Simulation summary

Calculations on C1 Cs3 Ni1 O5 (P-1, no. 2) with r²SCAN+U (remark: the magnetic order is undecided) yield a total magnetic moment per atom of 0.10 μB/atom.
Calculations on Ge3 Li4 Mg4 (P-3m1, no. 164) with r²SCAN yield a formation energy per atom of -0.36 eV per atom.
With r²SCAN+rVV10, we obtain for Sb1 Zn1 (P4/nmm, no. 129) a formation energy per atom of 0.09 eV per atom. Experimentally, Sb1 Zn1 (Pbca) has a formation enthalpy of -3.6 kcal/mol (298 K).
Calculations on La2Cu2Pb (P4/mbm) with GGA-PBE yield a ρ of 8.09 g/cm³, an E_compound − E_competing phases of 37 meV atom⁻¹, an atomization energy per atom of 4.05 eV per atom and a Fermi-level density of states of 0.68 per eV per atom.
With r²SCAN+D4, we obtain for H2 Se1 Si1 (I-4, no. 82) a ρ of 2.35 g/cm³ and an E_compound − E_competing phases of 24 meV atom⁻¹.
Calculations on Cr1 Li1 O8 V6 (C2/m, no. 12) with r²SCAN+U yield a ρ of 5.22 g/cm³ and an E_compound − E_competing phases of 36 meV atom⁻¹.
Calculations on Al3 B10 Cu2 Ti4 (Cmmm, no. 65) (non-spin-polarized) with r²SCAN yield a cell volume per atom of 9.4 Å³/atom.
With an independent-particle absorption spectrum (r²SCAN+rVV10, shifted to HSE06's gap), we obtain for Al1 Lu1 Se3 (Pnma, no. 62) (gap: HSE06, wavelength: 589, thickness: 500) a calculated energy of the absorption threshold above the fundamental gap of 0.35 eV, a n at 589 nm of 2.53 and a birefringence at 589 nm of 0.118.
Calculations on Al1 Cl7 Se1 (R3m, no. 160) with r²SCAN+D4 yield a cell volume per atom of 33.7 Å³/atom. Experiment gives Al1 Cl7 Se1 (P1) a volume of 28.02 Å³/atom (diffraction).
With r²SCAN, we obtain for Na4 Ni1 O4 (Cmcm, no. 63) a cell volume per atom of 13.6 Å³/atom.
With GGA-PBE, we obtain for Hf1 O3 Pb1 (R-3c, no. 167) a ρ of 10.10 g/cm³, an E_compound − E_competing phases of 18 meV atom⁻¹ and an atomization energy per atom of 6.24 eV per atom.
Calculations on Al2 Ba1 Si2 (I4/mmm, no. 139) with r²SCAN+rVV10 yield a formation energy per atom of -0.37 eV per atom.
With r²SCAN+U, we obtain for Cs2NaTiF6 (C2/m) a cell volume per atom of 17.5 Å³/atom. Experiment gives Cs2NaTiF6 (P-3m1) a volume of 17.47 Å³/atom (diffraction).
Calculations on Rb2Ni5Se5 (I4/m) (u: 8.0, double counting: fixed, kelvin: 600) with PBEsol+DMFT at 600 K with U = 8 eV and a fixed double counting, paramagnetic yield an Eg (DMFT, paramagnetic) of 0.0 eV, a mass enhancement m*/m from DFT+DMFT of 1.6, a DMFT electronic specific heat coefficient per formula unit of 46.4 mJ/(mol K²), a largest dynamically screened local magnetic moment along a single axis in the paramagnetic phase (DMFT) of 0.2 μ_B and a largest equal-time local moment along one axis in DMFT of 1.07 μ_B.
With r²SCAN, we obtain for NaAlGeO4 (Cmc21) a calculated smallest direct gap of 3.23 eV.
Calculations on In2 Mg1 Sb4 Sn1 (I-4, no. 82) with r²SCAN yield a formation energy per atom of -0.23 eV per atom.